crystal  symmetry  case  method  result  expt.
two-layer pseudowollastonite (monocalcium silicate)  C2/c  ε = +2.4% along [001], all other strain components zero  vdW-DF3-opt2  calculated smallest direct gap 4.667 eV  -
layered lithium niobite  -  -  HISS  calculated smallest direct gap 2.749 eV  -
ordered Sn₀.₇₅Ge₀.₂₅Se  Cm  1 GPa  LC-ωPBE  calculated smallest direct gap 4.956 eV  -
HCl  Cmc21  at 1 GPa  DFT (LDA)  calculated smallest direct gap 5.888 eV  -
Zn₅MgS₃Te₃  P3m1  -  sX-LDA  calculated smallest direct gap 0.803 eV  -
zincblende aluminium antimonide  -  uniaxial strain ∥ [110]: +2%  DFT-HSE06  calculated smallest direct gap 2.102 eV; energy relative to the unstrained cell 3.037 meV/atom; uniaxial stress, positive in tension 1.667 GPa  unstrained AlSb (F-43m): smallest direct gap 2.22 eV (300 K)
GaCd₂PN₄  Pmn2₁  -  DFT-HSE06  calculated smallest direct gap 2.042 eV; hole mass (harmonic mean over directions) 1.226 m_e  -
strontium metavanadate  C2/m  -  DD-PBE0+SOC  calculated smallest direct gap 5.763 eV  -
ordered In₀.₅GaAl₀.₅O₃  R3̄  -  DSH  calculated smallest direct gap 6.097 eV  -
In3GaAlSb5  R3m  +4.5% shear strain between [0001] and [1-100]  DFT-HSE06  calculated smallest direct gap 0.274 eV; energy relative to the unstrained cell 4.844 meV/atom; shear stress 1.053 GPa  -
zincblende zinc telluride  -  ε = +1.5% along [111], all other strain components zero  DFT-HSE06  calculated smallest direct gap 2.135 eV  unstrained ZnTe (F-43m): band gap 2.26 eV (bulk)
BaSi2  P4332  -  HSE12  calculated smallest direct gap 0.524 eV  BaSi2 (Pnma): smallest direct gap 1.39 eV (film, 500 nm, 295 K, direct absorption edge from photocurrent spectrum)
Pd2GeO6  C2/m  -  DFT (LDA)  calculated smallest direct gap 1.508 eV  -
aluminium niobate  Cmmm  ε = +3% along [100], all other strain components zero  DFT-PBEsol  calculated smallest direct gap 1.342 eV  -
yttrium sulfide fluoride  P6₃mc  -  DFT-HSE06  calculated smallest direct gap 4.588 eV  -
Nb₂MgS₆  C2/m  -  B1WC  calculated smallest direct gap 2.230 eV  -
BeCdSn2As4  I-4  -  DFT-HSE06  calculated smallest direct gap 0.797 eV; hole mass (harmonic mean over directions) 0.125 m_e  -
defect chalcopyrite magnesium gallium selenide  -  lattice fixed to that of MgAl₂Se₄  r²SCAN+D3(BJ)  calculated smallest direct gap 2.499 eV  unstrained MgGa2Se4 (defect chalcopyrite-like, tetragonal, I-4): band gap 2.96 eV (powder, 300 K, UV-Vis-NIR diffuse reflectance)
GaSBr  C2/m  -  DD-PBE0  calculated smallest direct gap 4.294 eV  -
chalcopyrite copper aluminium diselenide  -  uniaxial strain ∥ [110]: +0.75%  LC-ωPBE  calculated smallest direct gap 7.161 eV; energy relative to the unstrained cell 0.335 meV/atom; uniaxial stress, positive in tension 0.669 GPa  unstrained CuAlSe2 (I-42d): band gap 2.65 eV
Ga2Al4P3As3  Pmm2  -  DD-RSH-CAM  calculated smallest direct gap 2.215 eV  -
gamma-InSe  R3m  -2% biaxial strain in the (0001) plane  r²SCAN+D3(BJ)  calculated smallest direct gap 1.219 eV  unstrained InSe (rhombohedral, R3m): smallest direct gap 1.35 eV
GeSi7  P-4m2  -  HSE12  calculated smallest direct gap 1.445 eV  -
Ga₂NP  P4̄m2  -  CAM-B3LYP+SOC  calculated smallest direct gap 4.090 eV  -